DFT results

| compound | symmetry | case | measured | theory | remark | result |
|---|---|---|---|---|---|---|
| CaCu5-type SrCu5 | P6/mmm | -3% biaxial strain in the (0001) plane | unstrained SrCu5 (P6/mmm): a = 5.261, c = 4.058 Å (diffraction) | DFT (PBEsol) | - | unit-cell edge length a 5.026 angstrom; length of lattice vector c 4.073 angstrom; ρ 7.554 g/cm³; average nearest-neighbor distance ⟨d_NN⟩ 2.567 angstrom; shortest center-to-vertex distance in the Sr coordination polyhedron 2.902 angstrom; longest Sr bond length in the first coordination shell 3.235 angstrom |
| TaPbSe₂ | No. 187 | - | volume 23.96 Å³/atom (diffraction) | revPBE | - | V/N 25.4 A^3/atom |
| fcc copper | - | - | a = 3.61 Å (fcc, 298 K), density 8.93 g/cm³ (cubic, 298 K) | DFT (PBE) | - | unit-cell edge length a 3.637 angstrom; ρ 8.773 g/cm³; average nearest-neighbor distance ⟨d_NN⟩ 2.572 angstrom |
| In₅PAs₄ | No. 119 | - | - | DFT (PBEsol) | - | V/N 27.6 A^3/atom |
| orthorhombic perovskite barium titanate | - | - | volume 12.87 Å³/atom (diffraction) | DFT (PBE) | - | V/N 13.7 A^3/atom |
| CaNiGeH | No. 129 | - | - | AM05 | - | average DOS within approximately ±0.2 eV of the Fermi level 0.358 states/eV per atom |
| InGaSc₂N₄ | No. 156 | P3m1 order with 20% unlike pairs | - | HSE06 hybrid DFT | - | theoretical band gap E_g 2.64 eV |
| LaBiIn₂O₆ | No. 164 | -0.8% biaxial strain in the (0001) plane | - | PBEsol0 | - | theoretical minimum direct band gap 4.298 eV |
| Hf₂ZrGeO₈ | No. 65 | - | - | HSEsol | - | theoretical band gap E_g 4.05 eV |
| Mo₃NbS₈ | No. 187 | - | - | PBE+D3(BJ) | - | V/N 17.6 A^3/atom |
| MnCr₄O₇ | No. 9 | - | - | PBE+U | - | unit-cell edge length a 10.79 angstrom; b 8.582 angstrom; length of lattice vector c 6.157 angstrom; lattice angle β of the conventional cell 108.1 degrees |
| Zn₃SeTe₂ | No. 156 | - | - | r2SCAN meta-GGA | - | heat of formation -0.63 eV atom⁻¹ |
| Ga₅AlN₆ | No. 146 | - | - | MACE-MPA-0 (machine-learned potential) | without LO-TO splitting | ω_max(Γ) 671 1/cm |
| TiTaW₂Mo₄ | No. 166 | +1% biaxial strain in the (0001) plane | - | DFT (PBEsol) | - | perpendicular strain ε_⊥ along the (0001) normal -1.000 % |
| HfZrTiGeO₈ | No. 82 | +3% biaxial strain in the (001) plane | - | HSE06 hybrid DFT | - | theoretical band gap E_g 4.60 eV |
| Sn5C4Ge | Imm2 | - | - | PET-MAD-S 1.6 (machine-learned potential) | - | Debye temperature from elastic wave velocities 392.5 K |
| RuCuAl₄ | No. 65 | -1.5% biaxial strain in the (100) plane, other dimensions held | - | LAK | - | average DOS within approximately ±0.2 eV of the Fermi level 0.283 states/eV per atom |
| TaNb5N6 | C2/m | -2% biaxial strain in the (001) plane | - | DFT (PBEsol) | doubtful | strain energy per atom 19.86 meV atom⁻¹ |
| WSeTe | - | atomically thin sheet | - | PET-OMat-S (machine-learned potential) | - | in-plane ⟨Y_2D⟩ 90.11 N/m |
| NaTiO3 | P4mm | - | - | DFT (PBEsol) | - | minimum optical phonon frequency ω_min at the Γ point (imaginary modes negative) 95.37 1/cm |
| HfNi₂ | No. 227 | on the lattice of HfW2 | - | DFT (PBEsol) | - | max. atomic spin moment m_s 0.000 μ_B |
| CoNi₅Cu₂Al₈ | No. 65 | - | - | PET-OMat-S (machine-learned potential) | - | heat of formation -0.54 eV atom⁻¹ |
| Li3PO4 | Pmn21 | on the lattice of Li3VO4 | - | DFT (PBE) | - | harmonic average of the effective mass of holes over crystal directions 3.515 m_0 |
| rhombohedral BiAlO₃ | No. 161 | - | a = 5.375, c = 13.391 Å (powder), density 8.201 g/cm³ (perovskite, from unit-cell volume) | DFT (PBEsol) | - | unit-cell edge length a 5.374 angstrom; length of lattice vector c 13.30 angstrom; ρ 8.507 g/cm³; average nearest-neighbor distance ⟨d_NN⟩ 1.974 angstrom; shortest center-to-vertex distance in the O coordination polyhedron 1.886 angstrom |